First-principles data

- orthorhombic RbFeAsO4 (space group Pna2_1): PBE+U max. atomic spin moment m_s 3.720 Bohr magnetons
- hexagonal KSr2AsBr2 (space group P-6m2): hybrid DFT (HSE06) calculated minimum direct band gap 1.080 eV
- tetragonal PdPb2 (space group I4/mcm), +0.5% biaxial strain in the (001) plane: PET-OMat-S (machine-learned potential) strain energy 0.336 meV per atom, mean in-plane stress σ_∥ (positive = tensile) 0.421 GPa
- monoclinic Ir4Pd4GeSi7 (space group Pm): SCAN density of electronic states g(E) within roughly 0.4 eV on either side of the Fermi level 0.215 states/eV per atom
- ZrSnSe4, freestanding sheet, -2.4% biaxial strain in its plane: DFT-PBEsol (remark: without LO-TO splitting) maximum zone-center phonon frequency (no LO-TO splitting) 252 cm-1
- monoclinic ordered Sn0.5Ge0.5Te (space group Cm), +0.75% biaxial strain in the (001) plane: DFT-PBEsol cell length a 7.557 Å, b lattice parameter 4.325 Å, unit cell dimension c 7.435 Å, mass density 6.481 g/cm3, mean nearest-neighbor separation 2.904 Å, shortest Te–X distance (X in the first shell) 2.847 Å
- monoclinic FeCr2Ge2O8 (space group P2_1/c): PBE+U V/N 11.7 A^3/atom
- monoclinic Ti4Mo4C5 (space group Cm): PET-OMAD-S (machine-learned potential) Voigt–Reuss–Hill shear modulus 110.5 GPa, Hill Young's modulus E_H 283.3 GPa
- rutile (TiO2), +0.5% biaxial strain in the (001) plane: DFT (LDA) lowest ω_opt(Γ) (< 0 if imaginary) 92.93 cm-1
- epsilon-In2S3: DFT-PBEsol V/N 21.9 A^3/atom [lab value: volume = 21.83 Å³/atom (diffraction)]
- CsSnI2Br perovskite (space group P4/mmm): B3PW91 calculated minimum direct band gap 1.356 eV [lab value: CsSnI2Br (alloy, Pm-3m): band gap = 1.41 eV (film, 295 K, diffuse reflectance)]
- β-GaS (space group P63/mmc), +1.6% biaxial strain in the (0001) plane: PBE+D3(BJ) strain energy 4.130 meV per atom, mean in-plane stress σ_∥ (positive = tensile) 2.026 GPa
- tetragonal Fe6PtCo (space group P4/mmm), +1.5% biaxial strain in the (110) plane: DFT-PBEsol strain perpendicular to the (110) plane -1.761 %
- CuInO3 (space group R3m): DFT-PBEsol cell length a 3.401 Å, unit cell dimension c 16.94 Å, mass density 6.648 g/cm3, mean nearest-neighbor separation 1.934 Å
- hexagonal ThIrAl (space group P-62m): DFT (r2SCAN) V/N 20.6 A^3/atom
- trigonal ZnGeN2 (space group P3m1): SevenNet-l3i5 (machine-learned potential) V/N 12.0 A^3/atom [lab value: ZnGeN2 (Pna21): volume = 11.40 Å³/atom (diffraction)]